Calculated properties

According to DFT-r2SCAN, MgSiN2 [R3m] has a theoretical band gap of 2.14 eV. Experimentally, MgSiN2 (wurtzite-type superstructure, orthorhombic, Pna21) has a band gap of 5.6 eV (powder, X-ray absorption and emission spectroscopy).
At the DFT-r2SCAN level, Mg2La2Pd [I4/mmm] shows a lowest optical phonon at the zone centre (negative if imaginary) of 50.34 cm⁻¹.
According to SCAN+rVV10, ZrHfNi2Ge4 [P4mm, tetragonal] has a density of states within about 0.2 eV of the Fermi level of 0.573 states/eV per atom.
According to rev-vdW-DF2, MgB2GeN4 [I-42m, tetragonal] (+2.4% strain along the [100] axis, no transverse cell relaxation) has an energy relative to the unstrained cell of 4.849 meV/atom and a uniaxial stress, positive in tension of 8.055 GPa.
According to PET-OMAD-S (machine-learned potential), In4GaAs3Sb2 [R3m, rhombohedral] (biaxially strained by +1% in the (11-20) plane) (remark: without LO-TO splitting) has a highest zone-center phonon of 213 cm⁻¹.
At the PET-OMat-S+D3(BJ) (machine-learned potential) level, AgCd2AlS4 [I-42m, tetragonal] shows a bulk modulus of 64 GPa.
According to DFT-PBEsol, Ba2CaZn [Cmm2, orthorhombic] (remark: doubtful: it relaxed to a cell whose proportions differ from the given one's by over 8%) has a volume of 39.3 Å³ per atom.
At the DFT-PBEsol level, Cs3Rb2CuSb2 [R-3m] (+3% shear strain between [0001] and [11-20]) shows a lowest optical phonon at the zone centre (negative if imaginary) of 32.05 cm⁻¹, a mean electronic relative permittivity of 7.228 and a long-wavelength refractive index (mean over directions) of 2.688.